Within PET-MAD-S 1.6 (machine-learned potential), ZrTa2MoB4 in Pmm2 is found to have a volume of 11.5 Å3/atom.
γ-copper(I) bromide in F-43m, #216 was studied in WC, where its theoretical energy gap equals 0.29 eV. Experiment gives it a band gap of 3.08 eV (direct).
TiRuAl in P-62m, #189 was studied in HSE06, where its density of states within about 0.2 eV of the Fermi energy equals 0.699 states/eV per atom.
Within AM05, AgCu2AsS4 in I-42m, #121 (remark: doubtful: the gap is so narrow that the bands may be crossed or inverted) is found to have a theoretical energy gap of 0.09 eV.
rhombohedral aluminum carbide ([1-100], [0001] shear strain component = +1.12%) was studied in PBEsol (remark: without LO-TO splitting), where its highest-frequency Γ mode without LO–TO splitting equals 858 cm^-1. Measurements on Al4C3 (R-3m) find a highest zone-centre phonon of 864 cm⁻¹ (the highest of six Raman-active modes, at room temperature, by Raman spectroscopy, on a powder).
MgHfN2 in R-3m, #166 was studied in r²SCAN, where its minimum optical phonon frequency ω_min at the Γ point (imaginary modes negative) equals 162.8 cm^-1, its directionally averaged lattice thermal conductivity κ_L at 300 K equals 20.35 W/(m K), its lattice contribution to the thermal conductivity normal to the c axis at 300 K equals 23.46 W/(m K), its lattice thermal conductivity parallel to c (300 K) equals 14.11 W/(m K) and its average lattice thermal conductivity of the isotopically pure crystal at 300 K equals 20.71 W/(m K).
Within r²SCAN, ScBiO3 in C2/m, #12 is found to have an average distance from Sc to its 6 nearest neighbors of 2.121 Å.
HfTa2C2 in Immm, #71 was studied in HSEsol, where its bulk modulus equals 240 GPa.
Cd2BeSSe2 in P3m1, #156 was studied in r²SCAN, where its volume equals 23.6 Å3/atom.
Within PET-OMAD-S (machine-learned potential), SrCaHf2N4 in P4mm (+0.8% biaxial strain in the (001) plane) is found to have a volume of 16.0 Å3/atom.
Within PBEsol, ordered Ga0.2In0.8N in I4/m, #87 is found to have a volume of 11.9 Å3/atom.
Ti4Zn in I4/mmm (-2.4% biaxial strain in the (100) plane) was studied in HSE06 (remark: without LO-TO splitting), where its highest-frequency Γ mode without LO–TO splitting equals 291 cm^-1.
SrCuGe3 in I4mm, #107 was studied in PET-OMat-S (machine-learned potential), where its ΔH_f equals -0.33 eV per atom.
Y3Cu3SiGe2 in P-62m, #189 was studied in r²SCAN+D3(BJ), where its volume equals 18.0 Å3/atom.
dicobalt silicide (Co2Si) in Fm-3m, #225 was studied in r²SCAN (remark: doubtful), where its total magnetic moment per atom equals 0.15 μB per atom.
Within r²SCAN-L, ZrRuIrSi2 in I-4m2, #119 is found to have a volume of 15.6 Å3/atom.
Within PBEsol, Ba3In2O6 in I4/mmm, #139 (remark: without LO-TO splitting) is found to have a highest-frequency Γ mode without LO–TO splitting of 561 cm^-1.
magnesium hexafluorotitanate (MgTiF6) in C2/m, #12 was studied in r²SCAN (remark: doubtful), where its harmonic mean of the directional hole effective masses equals 3.099 m₀.
L12 CrPt3 was studied in PBEsol, where its total magnetic moment per atom equals 0.67 μB per atom. Experimentally, CrPt3 (Pm-3m) has a net moment of 0.63 μB/atom (from the magnetisation, on an annealed alloy).
YCuTeS in Cm, #8 was studied in PET-MAD-S 1.6 (machine-learned potential), where its arithmetic mean of the Voigt and Reuss shear moduli equals 30.51 GPa, its aggregate Young's modulus Y (VRH) equals 79.14 GPa, its maximum phonon frequency at Γ (simulation cell) equals 302.7 cm^-1, its ΔE_mix vs. P3m1 YCuS2 and P3m1 YCuTe2 equals 30.87 meV per atom, its polycrystalline Poisson's ratio ν (Hill average) equals 0.297 and its polycrystalline P-wave velocity equals 4.430 km/s.
Within PBEsol, Na2BaSiSe4 in I-42m, #121 is found to have a ΔH_f of -1.16 eV per atom.
Within SevenNet-0 (machine-learned potential), PbCd2ZnSe4 in Pm, #6 (-2.4% (001) biaxial strain) is found to have a volume of 29.5 Å3/atom.
CsKCu2Cd2S4 in Cmm2, #35 was studied in PBEsol (remark: doubtful), where its harmonic mean of the directional hole effective masses equals 1.285 m₀.
Within PET-OMat-S (machine-learned potential), MgZn4Se3Te2 in R3m, #160 (-2% (0001) biaxial strain) is found to have a strain-induced change in total energy of 6.438 meV per atom and a mean biaxial stress (tension positive) of -1.968 GPa.